Ba₂Sr₆Cu₃Co₅O₂₄ [P2]; r2SCAN+U; volume 11.6 Å³ per atom
Hf4Ta2Ga3C3 [C2/c]; r2SCAN meta-GGA; volume 15.4 Å³ per atom
LiTlPbCl₄ [P2₁/m]; r2SCAN+rVV10; volume 26.2 Å³ per atom
MgGa₈ [I4/mmm]; r2SCAN meta-GGA; volume 17.9 Å³ per atom
C₃H₆KNO₅ [P2₁/c]; r2SCAN+rVV10; volume 9.7 Å³ per atom [lab value: volume = 9.95 Å³/atom (100 K, diffraction)]
MgAu₅Zn₆ [Immm]; r2SCAN meta-GGA; volume 15.8 Å³ per atom
TaVB₄ [Immm]; r2SCAN meta-GGA; volume 8.6 Å³ per atom
Cs₂KCu₂Br₆ [C2/m]; r2SCAN+rVV10; volume 35.7 Å³ per atom
Y₈P₃OS₄ [R3̄m]; r2SCAN meta-GGA; volume 20.9 Å³ per atom
ZnPdScO₄ [C2/c]; r2SCAN meta-GGA; volume 11.7 Å³ per atom
Hf₂MoNi [P4/mmm]; r2SCAN meta-GGA; volume 17.0 Å³ per atom
Sc₅Ru₂ [C2/c]; r2SCAN meta-GGA; volume 20.8 Å³ per atom
LaMgZn₂ [P6₃/mmc]; r2SCAN meta-GGA; volume 22.5 Å³ per atom
Tl₂ZnCl₂F₂ [C2/m]; r2SCAN+rVV10; volume 21.2 Å³ per atom
Y₃SnS₂ [Immm]; r2SCAN meta-GGA; volume 24.3 Å³ per atom
C₅H₁₀F₂N₂ [C2/c]; r2SCAN+rVV10; volume 8.0 Å³ per atom [lab value: volume = 8.59 Å³/atom (100 K, diffraction)]
Sc₂CrMn₃ [P6₃/mmc]; r2SCAN meta-GGA; volume 17.3 Å³ per atom
Sr₈Bi₂Sb₃ [Cmmm]; r2SCAN+rVV10; volume 39.5 Å³ per atom
Sc3Ni8Bi [P3m1]; r2SCAN meta-GGA; volume 13.8 Å³ per atom
ScPd₆Ag [P4/mmm]; r2SCAN meta-GGA; volume 15.6 Å³ per atom
Mg₂Co₃Ni [R3̄m]; r2SCAN meta-GGA; volume 13.2 Å³ per atom
CsPrSiO₄ [P2₁/m]; r2SCAN meta-GGA; volume 18.3 Å³ per atom
Sr₈Pt₂Au [C2/m]; r2SCAN meta-GGA; volume 40.9 Å³ per atom
Y2TiPt4Al3 [P-4m2]; r2SCAN meta-GGA; volume 18.5 Å³ per atom